Simulation summary

SCAN gives wurtzite GaP (P63mc) a calculated direct band gap of 1.699 eV. Measurements on GaP (P63mc) find a band gap of 2.19 eV (nanostructure, film, 10 K, photoluminescence excitation).
HSEsol predicts that trigonal GeSb₄Te₇ (remark: doubtful: the step to a band edge, which was taken from another method's bands, may not hold here) has a calculated direct band gap of 0.326 eV.
HSE06@PBE predicts that ordered Mg₀.₅Cd₀.₅Te (I4̄2d) has a calculated direct band gap of 2.336 eV.
GW (G0W0 from LDA) predicts that SnO₂ (P4₂/nmc) has a calculated direct band gap of 2.277 eV. When SnO2 (rutile, P42/mnm) is measured, the band gap is 3.8 eV (powder, UV-vis-NIR diffuse reflectance).
HSE06@PBE predicts that ordered Mg₀.₅Zn₀.₅O (P3m1) (at 10 GPa) has a calculated direct band gap of 3.447 eV. As measured, Mg0.5Zn0.5O (alloy, P63mc) has a band gap of 4.5 eV (film).
PBE0 predicts that ZnInAlO₄ (R3m) has a calculated direct band gap of 4.162 eV.
HSEsol predicts that GeTi₂O₆ (C222) has a calculated direct band gap of 5.279 eV.
PBE0@PBE gives BiInGa₂O₆ (R3) (+3.6% shear strain between [1-100] and [0001]) a calculated direct band gap of 4.298 eV.
PBE+D3(BJ) predicts that beta-quartz SiO₂ (+1.5% uniaxial strain along [1-100]) has a calculated direct band gap of 5.892 eV. Experimentally, unstrained SiO2 (P42/mnm) has an optical gap of 8.75 eV (single crystal, 290 K, optical absorption threshold).
SCAN gives ordered InP₀.₅As₀.₅ (P4̄m2) (-0.8% biaxial strain in the (110) plane) a calculated direct band gap of 0.470 eV.
HSE06 gives a two-dimensional (2D) nanosheet of SnZnSSe (+2% uniaxial strain in its plane, at right angles to a shortest lattice vector) a calculated direct band gap of 1.305 eV.
LDA gives Rb₅AgTe₃ (P6̄2m) (at 2 GPa) a calculated direct band gap of 0.924 eV.
HSE06 predicts that ScPb₂TaO₆ (Pmm2) has a calculated direct band gap of 3.819 eV.
PBE predicts that a two-dimensional (2D) nanosheet of GeSe (-1% biaxial strain in its plane) has a calculated direct band gap of 0.826 eV.
PBEsol gives ordered Ga₁.₅Al₀.₅O₃ (Cm) (-0.75% uniaxial strain along [001]) a calculated direct band gap of 2.312 eV. Experiment gives Ga1.5Al0.5O3 (alloy, monoclinic beta, C2/m) a band gap of 5.15 eV (film, XPS energy loss onset).
GLLB-SC gives SnPb₃Se₃Te (Pm) a calculated direct band gap of 0.562 eV.